Simulation summary

TiS2 (space group P63/mmc) / DFT-LDA / cell volume per atom: 18 Å3/atom; vs measured: TiS2 (C2/m): volume 39.12 Å³/atom (diffraction)
Al2NiCo2Ru3 (space group P4/mmm) / GGA-PBEsol / cell volume per atom: 12 Å3/atom
Bi6RuO12 (space group R-3) / CHGNet 0.3.0 (machine-learned potential) / cell volume per atom: 16 Å3/atom
GaFeRbF6 (space group P312) / HSE / cell volume per atom: 17 Å3/atom
ZnCd2S2Se (space group Imm2) / GGA-PBEsol / cell volume per atom: 24 Å3/atom
CrK2SiO5 (space group Pmmn) / PBE+U / cell volume per atom: 14 Å3/atom
RuMg2H6 (space group Fm-3m), -1% uniaxial strain along [111] / MACE-MPA-0 (machine-learned potential) / cell volume per atom: 8 Å3/atom
dinickel boride (space group I4/mcm), +1% uniaxial strain along [001] / r²SCAN / cell volume per atom: 9 Å3/atom; vs measured: unstrained Ni2B (I4/mcm): volume 8.82 Å³/atom (diffraction)
BeSe2 (space group Pnnm), at 2 GPa / PET-MAD-S 1.6 (machine-learned potential) / cell volume per atom: 17 Å3/atom
oxammite (C2H10N2O5), +0.8% biaxial strain in the (100) plane / rVV10 / cell volume per atom: 8 Å3/atom; vs measured: unstrained C2H10N2O5 (P21212): volume 8.26 Å³/atom (diffraction)
In2SSe2 (space group Cc) / PET-OMat-S (machine-learned potential) / cell volume per atom: 30 Å3/atom
InBP2 (space group P3m1), +1.5% biaxial strain in the (0001) plane / GGA-PBEsol / cell volume per atom: 18 Å3/atom
CuPd2Ge (space group Fm-3m) / r²SCAN / cell volume per atom: 14 Å3/atom
chalcopyrite zinc tin diarsenide, -1.5% biaxial strain in the (001) plane / GGA-PBEsol / cell volume per atom: 25 Å3/atom; vs measured: unstrained ZnSnAs2 (I-42d): volume 25.04 Å³/atom (diffraction)
Hg3BeS4 (space group P-43m) / HSE / cell volume per atom: 22 Å3/atom
ZrHfSr2P4 (space group Imma) / GGA-PBEsol / cell volume per atom: 22 Å3/atom